DFT results

Formula, Symmetry, Case, Functional, Remark, Result, expt.
Y2C (yttrium carbide), -, "(11-20) film, approx. thickness 7 Å, Ti instead of the outermost Y", hybrid DFT (HSE06), -, highest spin moment of any atom 0.830 μ_B, -
Ga5Al3N8 (gallium aluminum nitride), P3m1, -, HSE06@PBE, -, calculated largest energy gap near the Fermi level 3.826 eV; calculated electronic gap between occupied and empty levels 3.826 eV, -
CoP, Pnma, "Ni substituting for Co, 1 in 16", PET-OMat-S (machine-learned potential), -, substitution energy E_sub 0.5 eV, -
In3Al2As5 (indium aluminum arsenide), Imm2, "(100)-oriented surface, 8.4-Å-thick slab", DFT (LDA), -, ionization potential 5.3 eV, -
InGaAlAs3, Imm2, "(010) surface, 8.3 Å film", DFT-PBE, -, EA 3.9 eV, -
MoS2 (molybdenum sulfide), -, sheet, DFT (LDA), -, EA 4.3 eV, -
HfTaSe4 (hafnium tantalum selenide), C2/m, "sheet, 1-layer slab", DFT (LDA), -, formation energy from the elements -1.0 eV atom⁻¹, -
Fe3Co2, R-3m, "(0001) surface, 12.3 Å film", DFT-PBEsol, -, calculated E_gap 0.0 eV, -
LaAu, -, "(110) film, about 10 Å thick, with Y for the outermost La", DFT (LDA), -, "near-Fermi-level density of states (DOS, window half-width ≈ 0.2 eV) 0.817 states/eV per atom", -
Sc4InN5 (scandium indium nitride), C2/m, "(100)-oriented surface, 13.8-Å-thick slab", r2SCAN+SOC, doubtful: it includes the strain energy of another functional's geometry, surface formation energy 3.5 J m⁻², -
Ba2SnO4, -, "(001) film, about 13 Å thick, with Sr for the outermost Ba", DFT-PBEsol, -, mean nearest-neighbor separation 2.231 angstrom; distance between the outermost atomic planes 10.71 angstrom; distance from a substituent to the closest unsubstituted atom of the slab 2.704 angstrom, -
WMo, Cmmm, -, DFT-PBE, -, cell length a 3.172 angstrom; b-axis lattice constant 4.496 angstrom; c lattice constant 4.471 angstrom; volumetric mass density 14.57 g cm⁻³; mean nearest-neighbor separation 2.741 angstrom; shortest nearest-neighbor distance 2.741 angstrom, -
In4AlP5, I-4, -, PBE+D3(BJ), -, hole effective mass (harmonic mean over directions) 0.167 m_0, -
Sr3P4 (strontium phosphide), Fdd2, -, PBE+D3(BJ), doubtful: it includes the strain energy of another functional's geometry, formation energy from the elements -1.0 eV atom⁻¹, -
TiS2, P-3m1, "sheet, 1 layer", DFT (LDA), doubtful, "near-Fermi-level density of states (DOS, window half-width ≈ 0.2 eV) 0.179 states/eV per atom", -
Sn2GeSe6, -, sheet, DFT-PBE, -, ionization potential 5.9 eV, -
GeSi2N4, P21/m, "(010) surface, 6.0 Å film", MACE-MPA-0 (machine-learned potential), -, surface formation energy 2.2 J m⁻², -
ScGaAl2P4 (scandium gallium aluminum phosphide), P4/mmm, "(110)-oriented surface, 12.9-Å-thick slab", r2SCAN+rVV10, -, "near-Fermi-level density of states (DOS, window half-width ≈ 0.2 eV) 0.293 states/eV per atom", -
HfZrN2, P4/mmm, under -0.8% of biaxial strain in the (001) plane, MS2, -, "near-Fermi-level density of states (DOS, window half-width ≈ 0.4 eV) 0.292 states/eV per atom", -
Ta2O5 (tantalum oxide), Pmmn, -, DFT (LDA), -, calculated Eg^dir 2.875 eV, "Ta2O5 (Amm2): band gap 4.0 eV (powder, diffuse reflectance)"
TiVNb2O8, Immm, -, DFT-PBEsol, -, volumetric mass density 5.236 g cm⁻³; mean nearest-neighbor separation 1.976 angstrom; cell length a 5.926 angstrom; b-axis lattice constant 6.596 angstrom; c lattice constant 6.696 angstrom; average distance between V and its 6 nearest neighbours 1.980 angstrom, -
CaN2 (calcium nitride), -, "(100) film, approx. thickness 9 Å, Mg instead of the outermost Ca", PBE+D3, -, "near-Fermi-level density of states (DOS, window half-width ≈ 0.2 eV) 0.591 states/eV per atom", -
VW2N3, Amm2, -, r2SCAN+SOC, -, "near-Fermi-level density of states (DOS, window half-width ≈ 0.4 eV) 0.480 states/eV per atom", -
SnPtSe4 (tin platinum selenide), Imma, -, HSE06@PBE, -, calculated E_gap 0.9 eV, -